DFT results

Compound & Symmetry & Case & Method & Remark & Cell volume per atom [Å^3/atom] & experimental value \\
\hline
tetragonal La₂P & I4/mmm, tetragonal & -1.5% isotropic strain within the (001) plane & r²SCAN & - & 27 & - \\
tetragonal CoSnNi₆ & P4/mmm, tetragonal & - & PBEsol & - & 11 & - \\
orthorhombic C₂H₃P & Cmc2₁, orthorhombic & P = 4.5 GPa & PET-OMat-S+D3(BJ) (machine-learned potential) & doubtful: it relaxed to a cell whose proportions differ from the given one's by over 8% & 10 & - \\
tetragonal Co₂Sn₃ & P4̄c2, tetragonal & +1% isotropic strain within the (001) plane & PBEsol & - & 18 & - \\
tetragonal PbSnZnS₃ & I4mm, tetragonal & - & HSEsol+SOC & - & 23 & - \\
orthorhombic Hf₃PdO & Cmcm, orthorhombic & - & PBEsol & - & 16 & - \\
trigonal CoCu₂In₃ & P3̄m1, trigonal & - & PET-OMat-S (machine-learned potential) & - & 16 & - \\
ZrIr2Co & P4/mmm & - & PBEsol & - & 14 & - \\
triclinic ordered AgCd₀.₅Zn₁.₅GaS₄ & P1, triclinic & - & r²SCAN & - & 21 & - \\
tetragonal SnS₃ & P4/nmm, tetragonal & - & OFR2 & - & 21 & - \\
orthorhombic WMo₃VC₅ & Amm2, orthorhombic & - & r²SCAN & - & 10 & - \\
orthorhombic ordered Ba₀.₂₅Ca₀.₇₅O & Cmmm, orthorhombic & P = 6 GPa & r²SCAN & - & 15 & - \\
K2ZnCl2Br2 & I4/mmm & - & vdW-DF-cx & - & 28 & - \\
monoclinic In₂Si₂O₇ & C2/m, monoclinic & - & MS1 & - & 12 & volume = 11.89 Å³/atom (300 K, diffraction) \\
NiIrGe2 & P21/c & -2.25% biaxial strain in the (001) plane & r²SCAN & - & 14 & - \\
Mn8Sn & I4/mmm & +1% uniaxial strain along [001] & HSE06 & - & 11 & - \\
cubic PuGe₃ & Pm3̄m, cubic & - & HSE06 & not the ground state & 19 & - \\
orthorhombic MgSc₃O & Cmmm, orthorhombic & - & r²SCAN & - & 18 & - \\
CaMgO4 & P21/c & P-1 order with 67% unlike pairs & MACE-MPA-0 (machine-learned potential) & - & 12 & - \\
monoclinic LiH₂I & P2₁/m, monoclinic & - & PET-MAD-S 1.6+D3(BJ) (machine-learned potential) & - & 19 & - \\
orthorhombic NbCo & Pmma, orthorhombic & - & HSE06 & - & 14 & - \\
monoclinic SrPbBi₄O₈ & Cm, monoclinic & - & HSE06+D3 & - & 18 & - \\
CdZn5Se4Te2 & P31m & - & Stillinger-Weber (force field) & - & 26 & - \\
GaAl3N3As & P3m1 & - & SCAN+rVV10 & - & 13 & - \\